First-principles data

Within GGA-PBEsol, MnPt₂Al in Cmmm (+1% biaxial strain parallel to (010)) (remark: not the ground state) is found to have an a-axis lattice constant of 5.677 Å, a b lattice parameter of 7.033 Å, a c of 2.871 Å, a volumetric mass density of 13.68 g/cm^3, a mean nearest-neighbor separation of 2.677 Å and a minimum distance from Pt to its nearest neighbors of 2.677 Å. orthorhombic silicon disulfide (+1% uniaxial deformation along [001]) was studied in HSE06+D3, where its a-axis lattice constant equals 5.573 Å, its c equals 5.590 Å, its volumetric mass density equals 1.938 g/cm^3, its mean nearest-neighbor separation equals 2.130 Å, its minimum distance from S to its nearest neighbors equals 2.130 Å and its first-shell S bond distance (max.) equals 2.130 Å. In experiments on SiS2 (Ibam), a = 5.564 Å (structure determination, on the paper's own axes). In experiments on unstrained SiS2 (Ibam), the density is 2020 kg/m³ (298 K). Zr₃SnSe₆Te₂ in P1 was studied in r2SCAN+D3(BJ), where its a-axis lattice constant equals 6.707 Å, its b lattice parameter equals 7.744 Å, its c equals 7.841 Å, its volumetric mass density equals 5.537 g/cm^3, its mean nearest-neighbor separation equals 2.699 Å and its minimum distance from Se to its nearest neighbors equals 2.624 Å. Sn6GeSi3 in R3m (+3% biaxial strain in the (0001) plane) was studied in r²SCAN, where its a-axis lattice constant equals 4.469 Å, its c equals 52.85 Å, its volumetric mass density equals 4.737 g/cm^3, its mean nearest-neighbor separation equals 2.633 Å, its minimum distance from Si to its nearest neighbors equals 2.410 Å and its first-shell Si bond distance (max.) equals 2.699 Å. Within HSE, CuBSSe in Cc (+1.6% biaxial strain parallel to (100)) is found to have an a-axis lattice constant of 7.328 Å, a b lattice parameter of 7.444 Å, a c of 5.910 Å, a volumetric mass density of 4.858 g/cm^3, a mean nearest-neighbor separation of 2.074 Å and a minimum distance from Se to its nearest neighbors of 2.079 Å. NbCo₅ in Cmmm (nonmagnetic calculation) was studied in GGA-PBEsol, where its a-axis lattice constant equals 3.535 Å, its b lattice parameter equals 10.58 Å, its c equals 3.531 Å, its volumetric mass density equals 9.748 g/cm^3 and its mean nearest-neighbor separation equals 2.428 Å. Within GGA-PBEsol, SrBaHfVO6 in F-43m (no spin) is found to have an a-axis lattice constant of 7.973 Å, a volumetric mass density of 7.213 g/cm^3 and a mean nearest-neighbor separation of 2.117 Å. Within r²SCAN, B5PAs3Sb in R3m (+1% biaxial strain in the (0001) plane) is found to have an a-axis lattice constant of 3.455 Å, a c of 41.85 Å, a volumetric mass density of 4.969 g/cm^3, a mean nearest-neighbor separation of 2.059 Å, a minimum distance from P to its nearest neighbors of 1.953 Å and a first-shell P bond distance (max.) of 2.087 Å.